{"formula": "Al₂Zn", "sg": "P3̄m1, trigonal", "case": "-3% biaxial strain in the (0001) plane, other dimensions held", "xc": "PBE", "remark": "doubtful: the k-mesh, or the interpolation on it, may be too coarse", "lowest optical phonon frequency at Γ (imaginary shown as negative) [cm^-1]": 93.35}
{"formula": "AlCuAsCl", "sg": "R3m, rhombohedral", "xc": "PBE+D3", "remark": "doubtful", "density of electronic states g(E) within roughly 0.2 eV on either side of the Fermi level [states/eV per atom]": 0.151}
{"formula": "Pb6C5Ge", "sg": "P3m1", "xc": "PBE", "density of electronic states g(E) within roughly 0.4 eV on either side of the Fermi level [states/eV per atom]": 0.178}
{"formula": "CrNaSe₂", "sg": "R3̄m, rhombohedral", "case": "+1.5% uniaxial strain along [1-100], other dimensions held", "xc": "PBEsol", "magnetic moment [μB per atom]": 0.75, "experiment": "unstrained CrNaSe2 (R-3m): saturation moment per atom = 0.75 μB (single crystal, in a saturating field, 2 K, SQUID magnetometry)"}
{"formula": "double perovskite ScLiK₂F₆", "case": "at 6 GPa", "xc": "MACE-MPA-0 (machine-learned potential)", "longitudinal sound speed in the polycrystalline material [km/s]": 6.005, "polycrystalline shear wave velocity [km/s]": 3.374, "Debye characteristic temperature from elastic data [K]": 478.9}
{"formula": "ordered Zr₀.₅Ti₀.₅Cu", "sg": "P4mm, tetragonal", "case": "-0.5% biaxial strain in the (001) plane", "xc": "EAM (force field)", "atomic volume [Å^3/atom]": 15.3}
{"formula": "Nb3MoCo8", "sg": "P-4m2", "xc": "PBEsol", "magnetic moment [μB per atom]": 0.00}
{"formula": "ZnCd₂MgTe₄", "sg": "I4̄, tetragonal", "case": "+0.5% biaxial strain in the (001) plane", "xc": "PBE", "conduction-band effective mass [m_e]": 0.09}
{"formula": "CsGeBrCl₂", "sg": "P4/mmm, tetragonal", "xc": "PBEsol", "directionally averaged hole effective mass (harmonic mean) [m_e]": 0.048, "Voigt–Reuss–Hill shear modulus [GPa]": 15.79, "Hill Young's modulus EH [GPa]": 40.16, "c11 [GPa]": 64.15, "c12 [GPa]": 16.10}
{"formula": "V₃Ti₃GeSi₂", "sg": "P6̄2m, hexagonal", "xc": "PBE", "theoretical density [g cm⁻³]": 5.296, "mean NN distance [Å]": 2.538, "unit cell dimension a [Å]": 6.730, "length of lattice vector c [Å]": 3.399, "mean V-site bond distance (CN = 12) [Å]": 2.790}
{"formula": "AlGa₂P₂As", "sg": "P3m1, trigonal", "case": "at 2 GPa", "xc": "PBEsol", "remark": "without LO-TO splitting", "highest phonon wavenumber at q = 0 (without LO–TO splitting) [cm^-1]": 446}
{"formula": "zinc-blende ZnS", "case": "+2% biaxial strain in the (111) plane", "xc": "GW (G₀W₀@LDA)", "calculated min. direct gap [eV]": 2.911, "experiment": "ZnS (sphalerite, F-43m): band gap = 3.8 eV (p-type)"}
{"formula": "ordered Mg₀.₅Zn₀.₅Se", "sg": "P3m1, trigonal", "case": "+1.6% biaxial strain in the (0001) plane", "xc": "PBEsol", "strain-induced change in total energy [meV/atom]": 3.174, "mean in-plane stress (negative in compression) [GPa]": 1.473}
{"formula": "Al₈ZrCa", "sg": "C2/m, monoclinic", "xc": "PBEsol", "density of electronic states g(E) within roughly 0.2 eV on either side of the Fermi level [states/eV per atom]": 0.488}
{"formula": "Sn₂Zr₃Pb₅O₁₅", "sg": "R3m, rhombohedral", "xc": "PBE", "theoretical density [g cm⁻³]": 8.033, "mean NN distance [Å]": 2.136, "unit cell dimension a [Å]": 5.902, "length of lattice vector c [Å]": 36.74, "average distance from the Sn site to the atoms in its nearest-neighbour shell [Å]": 2.080}
{"formula": "Al₂Ti₅C₃ MAX phase", "xc": "PBE", "unit cell dimension a [Å]": 3.074, "length of lattice vector c [Å]": 48.61, "theoretical density [g cm⁻³]": 4.123, "mean NN distance [Å]": 2.262, "min. Al–1NN distance [Å]": 2.893, "longest Al–neighbour distance in the first coordination sphere [Å]": 3.074, "experiment": "a = 3.064, c = 48.23 Å (powder, X-ray diffraction)"}